First-principles data

monoclinic WIr<sub>2</sub> (C2/m) by r2SCAN meta-GGA -> volume 15 Å³ per atom
triclinic AgHg<sub>2</sub>GaSe<sub>2</sub>S<sub>2</sub> (P1) by DFT (PBEsol) -> volume 25 Å³ per atom
AuNi3Sn3 (Cm) by PET-OMat-S (machine-learned potential) -> volume 18 Å³ per atom
C6H10F6N2Si (P2/c), at 8 GPa by r2SCAN+D3(BJ) -> volume 7 Å³ per atom; vs lab value: C6H10F6N2Si (P2/c) at ambient pressure: volume = 9.40 Å³/atom (100 K, diffraction)
orthorhombic LaLu<sub>5</sub>IrS<sub>2</sub> (Amm2) by r2SCAN meta-GGA -> volume 23 Å³ per atom
monoclinic C<sub>14</sub>H<sub>24</sub>Sn<sub>2</sub> (C2/m) by rVV10 -> volume 11 Å³ per atom
hexagonal CrAl<sub>5</sub> (P-62m) by optB88-vdW -> volume 15 Å³ per atom
zincblende tungsten mononitride by DFT (PBEsol) -> volume 12 Å³ per atom; vs lab value: WN (P-6m2): volume = 10.23 Å³/atom (diffraction)
tetragonal mercurous iodide (I4/mmm), (001) plane strained biaxially by -3% by PET-OMAD-S+D3(BJ) (machine-learned potential) (remark: doubtful: it relaxed to a cell whose proportions differ from the given one's by over 8%) -> volume 30 Å³ per atom; vs lab value: unstrained HgI (I4/mmm): volume = 34.92 Å³/atom (150 K, diffraction)
ReTa$_{3}$S$_{6}$Se$_{2}$ (Imm2, no. 44) by rVV10 -> volume 20 Å³ per atom
trigonal Fe<sub>2</sub>Co<sub>3</sub>Ga (P-3m1), (0001) plane strained biaxially by +1% by MACE-MPA-0 (machine-learned potential) -> volume 12 Å³ per atom
BaAu2Al2 (P4/nmm), at 2 GPa by r2SCAN meta-GGA -> volume 22 Å³ per atom
Sn4FeAl2O (P-3m1) by SevenNet-l3i5 (machine-learned potential) -> volume 19 Å³ per atom
orthorhombic Mo<sub>2</sub>Mn<sub>3</sub>Al (Cmmm) by PET-OMat-S (machine-learned potential) -> volume 13 Å³ per atom
monoclinic K<sub>4</sub>CdZnSn<sub>2</sub> (Cm) by PET-OMAD-S (machine-learned potential) -> volume 35 Å³ per atom
Pd3Cu7 (C2/m), +1.2% uniaxial strain along [001] by MEAM (force field) -> volume 12 Å³ per atom
hexagonal TiMoCo<sub>6</sub> (P-6m2) by r2SCAN meta-GGA -> volume 11 Å³ per atom
CoPd2IrGe8 (C2), at 3 GPa by DFT-LDA -> volume 16 Å³ per atom
tetragonal NaAgTlPO<sub>4</sub> (I-4) by r2SCAN meta-GGA -> volume 15 Å³ per atom
Al2SSe2 (I41md) by r2SCAN meta-GGA -> volume 27 Å³ per atom
orthorhombic Co<sub>3</sub>Ni<sub>3</sub>Cu<sub>2</sub> (Pmn2<sub>1</sub>) by DFT (PBEsol) -> volume 11 Å³ per atom
vacancy-ordered double perovskite cesium tellurium bromide by DFT (PBEsol) -> volume 36 Å³ per atom; vs lab value: volume = 35.85 Å³/atom (diffraction)
orthorhombic Ag<sub>2</sub>GeSiTe<sub>4</sub> (Fmm2) by r2SCAN meta-GGA -> volume 31 Å³ per atom
Cd2Al2Te5 (P-3m1) by MACE-MPA-0+D3(BJ) (machine-learned potential) -> volume 31 Å³ per atom
tetragonal SrCu<sub>2</sub>Ga<sub>2</sub> (P4/nmm) by r2SCAN meta-GGA -> volume 19 Å³ per atom
hexagonal Zr<sub>3</sub>Ti<sub>3</sub>Sn<sub>2</sub>Ge (P-62m) by HISS+SOC -> volume 20 Å³ per atom
trigonal Cr<sub>2</sub>Ru (P-3m1) by MACE-MPA-0 (machine-learned potential) -> volume 13 Å³ per atom
ScSb (P63/mmc), started as NiAs type by SevenNet-0 (machine-learned potential) -> volume 26 Å³ per atom; vs lab value: ScSb (Fm-3m): volume = 24.87 Å³/atom (diffraction)
tetragonal Ti<sub>4</sub>IrAu (P4/mmm) by SevenNet-0 (machine-learned potential) -> volume 16 Å³ per atom
monoclinic tungsten diarsenide (C2/m) by SCAN -> volume 17 Å³ per atom
orthorhombic LaTeO (Cmce) by r2SCAN meta-GGA -> volume 24 Å³ per atom
tetragonal HfNi<sub>2</sub>Si<sub>2</sub> (I4/mmm), uniaxially strained by +1% along [110] by PET-OMAD-S (machine-learned potential) -> volume 13 Å³ per atom